LaAuAl3 (I4mm): calculated and measured properties

Lattice constant c
- calculated, r2SCAN: 10.88 Å
- calculated, PBE: 10.94 Å
- calculated, PBEsol: 10.85 Å
- lab: 10.845 Å (295 K)

Lattice constant a
- calculated, PBEsol: 4.339 Å
- calculated, r2SCAN: 4.371 Å
- calculated, PBE: 4.383 Å
- lab: 4.366 Å (295 K)

Band gap
- calculated, LDA: 0.00 eV
- calculated, HSE06: 0.00 eV
- calculated, PW91: 0.00 eV
- calculated, optB88-vdW: 0.00 eV
- calculated, r2SCAN: 0.00 eV
- calculated, AM05: 0.00 eV
- calculated, revPBE: 0.00 eV
- calculated, BLYP: 0.00 eV
- calculated, PBE: 0.00 eV
- calculated, r²SCAN+rVV10: 0.00 eV
- calculated, RPBE: 0.00 eV
- calculated, PBEsol: 0.00 eV
- calculated, SOGGA: 0.00 eV
- calculated, vdW-DF-cx: 0.00 eV
- lab: 0 eV (a metal, no gap)